{"compound": "Sc2InGaO6", "space_group": "Cm", "system": "+0.75% uniaxial strain along [010]", "method": "DFT (PBE)", "volume [Å³ per atom]": 12.6}
{"compound": "Sr2AlTaO6", "space_group": "P4/mmm, #123", "system": "+1% [100] uniaxial strain", "method": "DFT (PBEsol)", "lattice constant c [Å]": 7.771, "density [g/cm³]": 6.605, "mean distance to the nearest neighbour [Å]": 2.078, "shortest distance from Sr to its first shell of neighbours [Å]": 2.578, "longest distance from Sr to its first shell of neighbours [Å]": 2.966, "mean transverse strain [%]": -0.221}
{"compound": "NaMgAs", "space_group": "P4/nmm, #129", "method": "DFT (PBEsol)", "shear modulus (Hill average) [GPa]": 21.14, "Young's modulus (Hill average) [GPa]": 52.83, "elastic constant C11 [GPa]": 78.79, "elastic constant C12 [GPa]": 6.61, "elastic constant C13 [GPa]": 19.95}
{"compound": "RhCo4Ni", "space_group": "Cm, #8", "system": "+1% isotropic strain within the (001) plane", "method": "DFT (PBE)", "volume [Å³ per atom]": 11.7}
{"compound": "Sn2FeTaO6", "space_group": "P4/mmm, #123", "method": "DFT (PBE)", "remark": "not the ground state", "volume [Å³ per atom]": 12.8}
{"compound": "GaAlP2", "space_group": "P3m1, #156", "method": "PET-MAD-S 1.6 (machine-learned potential)", "shear modulus (Hill average) [GPa]": 48.85, "Young's modulus (Hill average) [GPa]": 121.9, "elastic constant C11 [GPa]": 151.2, "elastic constant C12 [GPa]": 52.17, "elastic constant C13 [GPa]": 35.12, "elastic constant C33 [GPa]": 178.4}
{"compound": "AuZnAl", "space_group": "F-43m, #216", "method": "DFT (PBE)", "remark": "without LO-TO splitting", "highest zone-center phonon [cm⁻¹]": 219}
{"compound": "SnSiC2", "space_group": "P3m1", "system": "P3m1 order with 38% unlike pairs", "method": "r2SCAN meta-GGA", "remark": "doubtful: it includes the strain energy of another functional's geometry", "formation energy [eV per atom]": 0.35}
{"compound": "PbZnTe2", "space_group": "P-4m2", "method": "DFT (PBE)", "remark": "doubtful", "static dielectric constant": 14.3}
{"compound": "MgTiO3", "space_group": "C2/m, #12", "system": "+3% isotropic strain within the (001) plane", "method": "rigid-ion Morse (force field)", "volume [Å³ per atom]": 11.8, "measured": "unstrained MgTiO3 (R-3): volume 10.26 Å³/atom (diffraction)"}
{"compound": "AuTlTe2", "space_group": "I-4m2", "system": "-2.25% biaxial strain in the (001) plane, other dimensions held", "method": "DFT (PBEsol)", "density of states within about 0.2 eV of the Fermi level [states/eV per atom]": 0.451, "mean Fermi velocity [10⁵ m/s]": 7.058, "energy relative to the unstrained cell [meV/atom]": 7.720, "mean in-plane stress, positive in tension [GPa]": -2.054}
{"compound": "cubic CsPbF3", "method": "MACE-MPA-0 (machine-learned potential)", "longitudinal speed of sound in a polycrystal [km/s]": 3.302, "transverse speed of sound in a polycrystal [km/s]": 1.743, "elastic Debye temperature [K]": 202.1}
{"compound": "SnBiSbTe4", "space_group": "R3m", "method": "DFT-LDA", "volume [Å³ per atom]": 31.7}
{"compound": "Ga4AlP5", "space_group": "I-4, #82", "method": "DFT (PBEsol)", "density [g/cm³]": 3.794, "mean distance to the nearest neighbour [Å]": 2.356, "lattice constant a [Å]": 8.607, "lattice constant c [Å]": 5.444, "mean distance from the P site to its 4 nearest neighbours [Å]": 2.357}
{"compound": "PbSe", "system": "sheet, -0.5% uniaxial strain in its plane, at right angles to a shortest lattice vector", "method": "r2SCAN meta-GGA", "remark": "without LO-TO splitting", "highest zone-center phonon [cm⁻¹]": 178}
{"compound": "P5Cl2", "space_group": "R-3m", "method": "PBE+D3(BJ)", "density [g/cm³]": 2.977, "mean distance to the nearest neighbour [Å]": 2.431, "lattice constant a [Å]": 3.312, "lattice constant c [Å]": 39.78, "mean distance from the Cl site to its 3 nearest neighbours [Å]": 2.667}